Compound & Space group & System & Method & Remark & Result & experimental value \\
\hline
Cu$_{2}$LuSi$_{2}$ & I4/mmm & - & PBEsol & - & electron-phonon resistivity at 300 K 9.5 μΩ·cm & - \\
MoTi2CN2 & P3m1 & - & PET-OMat-S (machine-learned potential) & - & VRH shear modulus G 130.3 GPa; Young's modulus (Voigt–Reuss–Hill average) 336.5 GPa; stiffness matrix element C11 451.9 GPa; stiffness matrix element C12 160.0 GPa; stiffness matrix element C13 194.0 GPa; stiffness matrix element C33 415.4 GPa & - \\
tungsten & - & - & PW91 & - & volume per atom 16.1 Å³/atom & volume 15.85 Å³/atom (298 K, diffraction) \\
CdLiMgPd & F$\bar{4}$3m & - & r2SCAN & - & formation energy from the elements -0.46 eV/atom & - \\
zincblende boron phosphide & - & -0.5% uniaxial strain along [111] & PET-OMAD-S (machine-learned potential) & - & E$_{strained}$ − E$_{unstrained}$ 0.345 meV/atom; uniaxial normal stress (compression negative) -1.855 GPa & - \\
TaNbSi & P3m1 & - & r2SCAN & - & ρ × λ (directional average) 14.26 10⁻¹⁶ Ω m²; bulk resistivity × MFP, basal plane 12.64 10⁻¹⁶ Ω m²; bulk resistivity × MFP, c direction 19.15 10⁻¹⁶ Ω m²; ν (Hill average) 0.386; polycrystalline P-wave velocity 4.816 km/s; polycrystalline shear wave velocity 2.078 km/s & - \\
zinc-blende InP & F-43m & -0.75% biaxial strain in the (111) plane & PBEsol & - & cell parameter a 5.861 angstrom; calculated density 4.810 g/cm3; average nearest-neighbor distance 2.536 angstrom; minimum first-shell coordination distance d$_{min}$ of In 2.536 angstrom; distance from indium to the furthest atom in its first coordination sphere 2.544 angstrom; relative change in the (111) interplanar spacing 0.461 % & unstrained InP (cubic -43m, F-43m): density 4787 kg/m³; unstrained InP (cubic, F-43m): a = 5.869 Å \\
cubic boron nitride & - & -3% biaxial strain in the (001) plane & PBEsol & - & incompressibility 456 GPa & unstrained BN (zincblende, F-43m): bulk modulus 401 GPa (ceramic) \\
HfMoCP & P3m1 & - & PW91 & - & computed VBM–CBM gap 0.00 eV & - \\
rocksalt sodium hydride & - & at 6 GPa & PBE & - & ν (Hill average) 0.237; polycrystalline P-wave velocity 6.947 km/s; polycrystalline shear wave velocity 4.076 km/s; θ$_{D}$ from elastic constants 591.5 K & - \\
SbTa$_{3}$ & Pm$\bar{3}$n & - & r2SCAN & doubtful & electron-phonon resistivity at 300 K 62.5 μΩ·cm & - \\
CaGeN$_{2}$ & R$\bar{3}$m & - & PBEsol & - & CBM effective mass 0.29 m_e & - \\
NaAsCO & R3m & - & PBEsol & - & CBM effective mass 0.63 m_e & - \\
Zr3TiN4 & Pm-3m & - & PET-OMat-S (machine-learned potential) & - & volume per atom 11.6 Å³/atom & - \\
AlB$_{2}$P$_{2}$Sb & P3m1 & - & PBEsol & doubtful: the gap is so narrow that the bands may be inverted & harmonic mean of the directional hole effective masses 0.284 m_e & - \\
antifluorite lithium sulfide & Fm$\bar{3}$m & - & HSE06 & - & computed E$_{g}$ (direct) 5.473 eV & - \\